In the lab, IrSi (Pnma) shows a work function of 5.08 eV (photoemission in UHV). We ran DFT-r2SCAN on the (010) surface of IrSi [P21/c] (6.8 Å film) and found that its work function is 4.83 eV.
When a neutral missing Ga atom (site 5 of 6) in Ga₆P₅Sb [P3m1] (48-site supercell) is calculated with DFT-PBEsol (remark: doubtful: the moment doesn't fit the electron count, so bands are partly filled on this k-mesh), the net spin moment of the cell is 0.555 μB and the largest spin moment on one atom is 0.049 μB.
When a neutral Y interstitial in YIr4Ge6 [I-42m] (33-atom cell, from the pure elements) is calculated with DFT-HSE06 (remark: doubtful: it includes the strain energy of another functional's geometry), the formation energy is 0.93 eV.
We ran BEEF-vdW on the NiAsS(010) surface [Pca2₁] (5.6 Å slab) and found that its theoretical band gap is 0.00 eV.
We ran DFT-PBEsol on a Li-on-Co substitution in PdCoO₂ delafossite (1 out of 7) (remark: doubtful) and found that its net spin moment of the cell is 0.386 μB.
We ran WC on the (100) surface of titanium sulfide TiS [I4₁md] (11.2 Å slab) and found that its electron affinity is 4.01 eV.
We ran DD-PBE0 on a neutral missing H atom (site 2 of 3) in LiH₃NI [P2₁] (48-site supercell) (remark: doubtful) and found that its theoretical widest gap near the Fermi level is 4.622 eV.
We ran DFT-r2SCAN on CrRuIrGa intermetallic [F4̄3m] (remark: not the ground state) and found that its volume is 13.5 Å³/atom.